Calculated properties

| crystal | space group | system | method | result | expt. |
|---|---|---|---|---|---|
| DyAg2In | Fm-3m | - | HSE06 hybrid DFT | DOS within ~0.2 eV of E$_F$ 1.875 states/eV per atom; spin polarization P close to the Fermi level -86.40 %; largest on-site spin moment 4.981 Bohr magnetons | - |
| Fe3Ga2 | R-3m | (10-11) surface, 6.7 Å film | HSE06 hybrid DFT | DOS within ~0.2 eV of E$_F$ 0.236 states/eV per atom; spin polarization P close to the Fermi level -7.57 %; largest on-site spin moment 3.205 Bohr magnetons | - |
| GaZnNb (100) | P4/nmm, No. 129 | 9.2 Å thick | r2SCAN+SOC | DOS within ~0.2 eV of E$_F$ 0.543 states/eV per atom | - |
| Rh3Ga | I4/mmm | - | rMS-RPBEl | DOS within ~0.2 eV of E$_F$ 0.644 states/eV per atom; average electron speed at the Fermi level 2.571 10⁵ m/s | - |
| Zn$_2$AuNi$_3$ (110) | P4/mmm, No. 123 | 4.0 Å thick | optPBE-vdW | DOS within ~0.2 eV of E$_F$ 0.645 states/eV per atom | - |
| Pt$_2$Ta (001) | I4/mmm, No. 139 | 12.6 Å thick | HSE06 hybrid DFT | DOS within ~0.2 eV of E$_F$ 0.401 states/eV per atom | - |
| Ti4MoN4 | I4/m | (001) surface, 8.4 Å film | HSE06 hybrid DFT | DOS within ~0.2 eV of E$_F$ 0.358 states/eV per atom | - |
| AlNi$_4$Hf$_2$Mg (10-10) | P-3m1, No. 164 | 3.6 Å thick | DFT-LDA | DOS within ~0.2 eV of E$_F$ 0.776 states/eV per atom | - |
| Sn$_3$Pd$_2$Sr$_3$ | C2/m, No. 12 | - | HSE12s | DOS within ~0.2 eV of E$_F$ 0.419 states/eV per atom | - |
| MoNbN (100) | P4/nmm, No. 129 | 12.3 Å thick | r2SCAN+SOC | DOS within ~0.2 eV of E$_F$ 0.473 states/eV per atom | - |
| Pd2ZnIn2 | P4/mbm | (100) surface, 3.4 Å film | GGA-PBEsol | DOS within ~0.2 eV of E$_F$ 0.571 states/eV per atom | - |
| Cu$_6$Sr$_2$As$_5$ (101) | I4/mmm, No. 139 | 4.1 Å thick | TASK | DOS within ~0.2 eV of E$_F$ 0.243 states/eV per atom | - |
| Au$_4$Nb (100) | I4/m, No. 87 | 9.6 Å thick | GGA-PBEsol | DOS within ~0.2 eV of E$_F$ 0.791 states/eV per atom | - |
| V4W5 | C2/m | (001) surface, 13.0 Å film | r2SCAN meta-GGA | DOS within ~0.2 eV of E$_F$ 0.783 states/eV per atom | - |
| TaRuRhGa | I-4m2 | (100) surface, 10.3 Å film | GGA-PBEsol | DOS within ~0.2 eV of E$_F$ 0.682 states/eV per atom | - |
| Al$_2$AgCo (10-10) | P-3m1, No. 164 | 9.8 Å thick | PBEsol+SOC | DOS within ~0.2 eV of E$_F$ 0.548 states/eV per atom; largest on-site spin moment 0.775 Bohr magnetons; maximum magnitude of the site-projected orbital moment 0.060 Bohr magnetons | - |
| CuPdSrGe2(100) surface | I-4m2, No. 119 | slab thickness = 4.3 Å | DFT-LDA | DOS within ~0.2 eV of E$_F$ 0.500 states/eV per atom | - |
| CaPtGe | Imm2 | (100) surface, 4.3 Å film | GGA-PBEsol | DOS within ~0.2 eV of E$_F$ 0.344 states/eV per atom | - |
| ZnRu$_2$Y$_3$ (101) | P4/mmm, No. 123 | 12.9 Å thick | GAM | DOS within ~0.2 eV of E$_F$ 0.701 states/eV per atom | - |
| InBa$_2$O$_4$ (001) | I4/mmm, No. 139 | 19.8 Å thick | BLYP | DOS within ~0.2 eV of E$_F$ 1.282 states/eV per atom | - |
| PdAuIn4 | P4/mmm | (101) surface, 14.9 Å film | DFT-LDA | DOS within ~0.2 eV of E$_F$ 0.435 states/eV per atom | - |
| GaAgV$_4$C$_2$ (11-20) | P-6m2, No. 187 | 4.3 Å thick | r2SCAN meta-GGA | DOS within ~0.2 eV of E$_F$ 0.566 states/eV per atom | - |
| TaHf$_2$S$_3$Te$_3$ | Cm, No. 8 | 2D sheet, 1-layer-thick film | DFT-LDA | DOS within ~0.2 eV of E$_F$ 0.406 states/eV per atom | - |
| Nb4AgSnC2 | P-6m2 | - | DFT-LDA | DOS within ~0.2 eV of E$_F$ 0.542 states/eV per atom | - |
| AgPt$_8$ | I4/mmm, No. 139 | - | GGA-PBEsol | DOS within ~0.2 eV of E$_F$ 1.162 states/eV per atom; elastic constant C$_{11}$ 262.5 GPa; elastic constant C$_{12}$ 271.6 GPa; elastic constant C$_{13}$ 194.6 GPa; elastic constant C$_{33}$ 483.1 GPa; elastic constant C$_{44}$ 102.3 GPa | - |
| CuPt$_5$Co$_4$ | P4/mmm, No. 123 | - | GGA-PBEsol | DOS within ~0.2 eV of E$_F$ 0.986 states/eV per atom; spin polarization P close to the Fermi level -57.41 %; largest on-site spin moment 1.908 Bohr magnetons | - |
| Co$_2$Rh (100) | P4/nmm, No. 129 | 6.5 Å thick | r2SCAN meta-GGA | DOS within ~0.2 eV of E$_F$ 1.154 states/eV per atom; spin polarization P close to the Fermi level -54.27 %; largest on-site spin moment 2.092 Bohr magnetons | - |
| rock-salt ThN (001) | Fm-3m, No. 225 | 10.2 Å thick | HSE06 hybrid DFT | DOS within ~0.2 eV of E$_F$ 0.361 states/eV per atom | - |
| AlB2-type TaB2 | P6/mmm | (11-20) surface, 7.7 Å film | GGA-PBEsol | DOS within ~0.2 eV of E$_F$ 0.233 states/eV per atom | - |
| Mo$_4$W$_3$Nb$_2$ (11-20) | P-3m1, No. 164 | 8.9 Å thick | r2SCAN meta-GGA | DOS within ~0.2 eV of E$_F$ 0.661 states/eV per atom | - |
| B2 TbMg | - | - | r2SCAN meta-GGA | DOS within ~0.2 eV of E$_F$ 3.640 states/eV per atom; average electron speed at the Fermi level 0.863 10⁵ m/s; spin polarization P close to the Fermi level -76.35 %; largest on-site spin moment 5.969 Bohr magnetons | ordered moment 7.34 μB (for Tb, 4.2 K, neutron diffraction) |
| ZnCuLa$_4$ | P4/mmm, No. 123 | - | vdW-DF3-opt1 | DOS within ~0.2 eV of E$_F$ 1.240 states/eV per atom | - |